Computed values

PBEsol+D3(BJ) predicts that silicon carbide (Cmmm) (pressurized to 9 GPa) has a volume per atom of 13.2 Å^3/atom. Experiment gives SiC (R3m) at ambient pressure a volume of 10.36 Å³/atom (diffraction). RS-DDH+SOC predicts that InBiTa2O8 (P-1) ((001) biaxial strain, ε = +1.6%) has a calculated minimum vertical band gap of 4.545 eV. PBEsol predicts that Al5As4Sb (Imm2) (remark: doubtful) has a static ε_r of 12.1. PBEsol predicts that Y3PdCu2 (P4/mmm) has a resistivity ρ at 300 K of 26.3 micro-ohm cm. PBEsol gives Zr2N (P-31m) (cell parameters taken from Zr2O) a basal-plane ρ_e-ph at 300 K of 123.1 micro-ohm cm, a phonon-limited electrical resistivity ρ_c at 300 K of 82.25 micro-ohm cm, an electron-phonon coupling constant λ of 0.678 and an electronic mean free path ℓ at 300 K of 2.063 nm. PBEsol predicts that ScVF6 (Fm-3m) has a K_0 of 106 GPa. LDA predicts that ScRh2In (Fm-3m) has a calculated VBM–CBM gap of 0.00 eV. optB86b-vdW predicts that HfSSe (P3m1) (cell parameters taken from MoSSe) has a calculated VBM–CBM gap of 0.00 eV. vdW-DF-cx predicts that NaLiSe (P4/nmm) (remark: without LO-TO splitting) has a top zone-centre optical mode of 408 cm^-1. SevenNet-0 (machine-learned potential) predicts that V3CN2 (Ima2) has an E_f of -0.63 eV per atom. HSE06+D3(BJ) predicts that Y3B2 (R-3m) (remark: without LO-TO splitting) has a top zone-centre optical mode of 500 cm^-1. PBEsol gives Ba2ScO3F (P4/nmm) a calculated VBM–CBM gap of 3.55 eV. r2SCAN gives HfZr5Rh4Cu2 (I4mm) ((110) biaxial strain, ε = +4.5%) a unit cell dimension a of 4.624 Å, a unit-cell edge length c of 20.10 Å, a volumetric mass density of 9.124 g/cm3, a mean nearest-neighbor separation of 2.831 Å, a minimum first-shell distance around Cu of 2.802 Å and a maximum first-shell Cu–neighbour separation r_max of 3.466 Å. HSE06 gives Nb2WMo (Fm-3m) a near-Fermi-level density of states (DOS, window half-width ≈ 0.2 eV) of 0.530 states/eV per atom and an average v_F of 8.666 10⁵ m/s. RS-DDH gives ScAsO3 (R3m) a calculated VBM–CBM gap of 6.51 eV. PBEsol gives Li8Al (I4/mmm) (cell parameters taken from Ag8Al) a lowest zone-center optical phonon frequency (negative if imaginary) of 193.8 cm^-1. PET-OMAD-S (machine-learned potential) predicts that LaRu2Ga2 (I4/mmm) (remark: doubtful: it relaxed to a cell whose proportions differ from the given one's by over 8%; without LO-TO splitting) has a top zone-centre optical mode of 255 cm^-1. rSCAN gives Sn3S2Se (Immm) a volume per atom of 25.3 Å^3/atom. LDA predicts that CaGe2Zn2 (I4/mmm) (cell parameters taken from CaCu2Zn2) has a calculated VBM–CBM gap of 0.00 eV. MACE-MPA-0 (machine-learned potential) predicts that Sn6SiGe5 (Cm) has a K_0 of 47 GPa. r2SCAN gives ZrTiTa4Mo6 (C2/m) (pressurized to 2.5 GPa) a maximum first-shell Ta–neighbour separation r_max of 2.794 Å and a (V − V_0)/V_0 of -1.169 %. r2SCAN gives Li2CaSiS4 (I-42m) an E_f of -1.54 eV per atom. r2SCAN predicts that Rb2K2SeS (Pmn21) ((010) biaxial strain, ε = +0.5%) has a volume per atom of 34.5 Å^3/atom. PET-OMAD-S (machine-learned potential) predicts that Ir3In2Al (P4/mmm) (remark: without LO-TO splitting) has a top zone-centre optical mode of 352 cm^-1.